Calculations on GaZnHgSb<sub>2</sub> (P2/m, monoclinic) with DFT-PBE yield a density of states N(E) averaged over approximately E<sub>F</sub> ± 0.2 eV of 0.422 states/eV per atom.

When unstrained WO3 (P21/c) is measured, the electron mass is 0.9 m_e (298 K, approximate value). With BLYP, we obtain for WO<sub>3</sub> (P-42<sub>1</sub>m, tetragonal) ((001)-plane biaxial strain: +2.4%, cell clamped out of plane) (remark: doubtful) an average electron effective mass of 0.46 m₀.

With DFT-PBEsol, we obtain for a two-dimensional (2D) nanosheet of ordered GaSe<sub>0.25</sub>S<sub>0.75</sub> (uniaxial strain of -1.6% in the sheet plane, transverse to the shortest primitive vector) (remark: doubtful) an electron affinity (EA) of 3.76 eV.

Experimentally, InCuO2 (R-3m) has a volume of 13.60 Å³/atom (diffraction). With PET-MAD-S 1.6 (machine-learned potential), we obtain for 3R-InCuO<sub>2</sub> a mean atomic volume of 13.6 Å³/atom.